| crystal | symmetry | method | remark | result | lab value |
|---|---|---|---|---|---|
| Sn4C | P-3m1 | r2SCAN meta-GGA | - | energy of formation 0.1 eV/atom | - |
| SiTeS4 | C2221 | r2SCAN+rVV10 | - | energy of formation -0.3 eV/atom | - |
| SrSc2O2 | Pmmn | r2SCAN meta-GGA | - | net moment 0.0 μB/atom | - |
| KV3Si6O17 | Cc | r2SCAN+U+rVV10 | - | calculated band gap 1.3 eV | - |
| In4Si | P-3m1 | r2SCAN meta-GGA | - | volume 26 Å³/atom | - |
| TaCo3 | Pmma | r2SCAN meta-GGA | the magnetic order is undecided | net moment 1.2 μB/atom | - |
| GeIrO4 | P-421m | r2SCAN meta-GGA | - | density 9.08 g/cm³; energy above competing phases 31 meV/atom; cohesive energy 5.08 eV/atom | - |
| NbCoB | P-62m | r2SCAN meta-GGA | - | net moment 0.0 μB/atom | - |
| ZrTiMn4 | F-43m | DFT (PBEsol) | - | energy of formation -0.2 eV/atom | - |
| Y3NiHfN5 | P-1 | r2SCAN meta-GGA | - | volume 13 Å³/atom | - |
| LiMg3BiTe2 | Pmn21 | HSE06 hybrid DFT | - | calculated least direct gap 1.57 eV | - |
| CuFe5O8 | F-43m | r2SCAN+U | - | density 5.21 g/cm³; energy above competing phases 56 meV/atom | - |
| larnite (dicalcium silicate) | - | r2SCAN meta-GGA | - | volume 12 Å³/atom | volume 12.32 Å³/atom (diffraction) |
| Bi2SnTe5 | R-3m | r2SCAN+rVV10 | - | density 7.24 g/cm³; energy above competing phases 32 meV/atom; cohesive energy 2.85 eV/atom; states at Fermi level 0.14 per eV per atom | - |
| Ga2V4S7 | C2/m | r2SCAN meta-GGA | - | net moment 0.0 μB/atom | - |
| Ba2SnMo2N4 | Cmcm | r2SCAN meta-GGA | - | volume 23 Å³/atom | - |